[PBE] Rb4LiSiO4 (space group I-4), (310)-oriented surface: work function = 1.5 eV
[PBE] CsCl-type LaTl (space group Pm-3m), (210) surface: surface energy γ = 0.8 J m-2
[r²SCAN] Cu6ZnSn (space group P-6m2): mean atomic volume = 13 Å³ per atom
[r²SCAN] Pt3In4 (space group C2/m): mean atomic volume = 21 Å³ per atom
[r²SCAN] U2SiAs (space group C2/m): ΔH_f = -0.8 eV per atom
[HSE (33% exact exchange) defect energies with mass action] magnesium-doped CuGaSe2 with a dopant concentration of 10^17 cm⁻³, grown at 950 °C with anion and copper shares of 1 and 0.45 respectively: log10 p (cm^-3) = 19.83, common logarithm of the solubility per cubic centimeter = 21.00, dopant supersaturation = -1.01 eV
[HSE06] CuMgF4 (space group Cmmm): electronic band gap at the HSE06 level = 4.28 eV
[vdW-DF-cx] Hf2Br6Cl (space group P-1): net magnetization = 0.0 Bohr magnetons per atom
[PBE] ThAu2Ga2 (space group I4/mmm): net magnetization = 0.0 Bohr magnetons per atom
[VASP (PBEsol, Makov-Payne)] threefold-coordinated F adjacent to Y in 2 nm HfO2 on 1.4 nm SiO2: binding energy E_bind = 0.518 eV, log10 V_t shift (mV) = -0.703, log10(J_gate in A/cm2) = -3.33, decimal logarithm of the random telegraph signal noise in µV = 1.90
[a calculation of Ce³⁺'s light (PBEsol ΔSCF and a learned potential's force constants)] Ca2AlF7 (space group C2/m): width per band of the emission doublet of trivalent cerium at 300 K = 305 meV
[r²SCAN+rVV10] Rb3TaS4 (space group P-421c): net magnetization = 0.0 Bohr magnetons per atom
[r²SCAN] Mg2HfNi2 (space group I4mm): calculated band gap = 0.0 eV
[ΔSCF r²SCAN with Berry-phase dipoles] singly negative NV centre in zinc-blende SiC subjected to a lattice strain of (+0.3, +0.3, +2) percent: permanent dipole moment change Δμ_z = -0.078 D
[PBE] ScTaN2 (space group P63/mmc): ΔH_f = -1.6 eV per atom
[band alignment in G0W0 (on r²SCAN's bands)] layered LiRhO2 (space group R-3m), (0001)-oriented surface: G0W0 ionization potential = 3.57 eV, EA (G0W0, most stable surface) = 0.41 eV
[r²SCAN+rVV10] Ce2N2Te (space group I4/mmm): net magnetization = 0.0 Bohr magnetons per atom
[our DFT code (PBEsol)] HfO2: polar orthorhombic HfO2 with 1 N, 1 Zr and 3 H added, and 1 Hf and 1 O removed, in charge state +2, structure cea280: energy relative to the initial configuration = -0.30 eV
[optB86b-vdW] bismuth tribromide (space group C2/m): ΔH_f = -0.7 eV per atom; vs lab value: BiBr3 (P21/c): formation enthalpy = -0.683 eV/atom (298 K)
[PBE] Th2AuSb3 (space group P-4m2): mean atomic volume = 29 Å³ per atom
[VASP (RPBE)] Ru(0001) with a top layer of Pt3In (temp. 170 °C, pressure 10000 Pa): energy change of the most favourable swap with the second atomic layer = 1.16 eV, barrier for the reaction of atomic oxygen with atomic hydrogen = 0.84 eV, barrier height for OH + H = 0.64 eV, log10 of the time to clean the surface in seconds = 0.24
[r²SCAN] HfGaSb (space group I4/mmm): bulk elastic modulus = 99 GPa
[r²SCAN] ZnAl (space group P63/mmc): ΔH_f = 0.0 eV per atom
[PBE] Ta2Sn2C (space group R-3m): ΔH_f = -0.2 eV per atom